First-principles data

compound  space group  case  lab value  functional  cell volume per atom [Å³ per atom]
CuGaGe$_2$P$_4$  I$\bar{4}$, no. 82  non-spin-polarized  -  r2SCAN+rVV10  19
SrFeAsO  Cmc21  -  -  r²SCAN  21
NaCdAs  Pnma, no. 62  -  volume 22.71 Å³/atom (diffraction)  r2SCAN+rVV10  22
Zn2Ti2O5  Pm  -  -  r2SCAN+U  11
WRhP  Pnma, no. 62  non-spin-polarized  -  r2SCAN+rVV10  13
UTi  Pmma, no. 51  -  -  PBEsol  17
TaGa$_2$Ge$_2$  P4mm, no. 99  non-spin-polarized  -  r²SCAN  19
HfTaFe$_6$  P$\bar{6}$m2, no. 187  -  -  r²SCAN  14
Mn$_3$Ir$_5$Al$_4$  P4mm, no. 99  -  -  r²SCAN  14
Ni3Sb2O8  Cm  -  -  r2SCAN+U  13
TaW$_2$Mn$_4$B$_4$  I4/mmm, no. 139  -  -  r²SCAN  10
V$_4$(BO$_4$)(PO$_4$)  F$\bar{4}$3m, no. 216  -  -  r2SCAN+U  9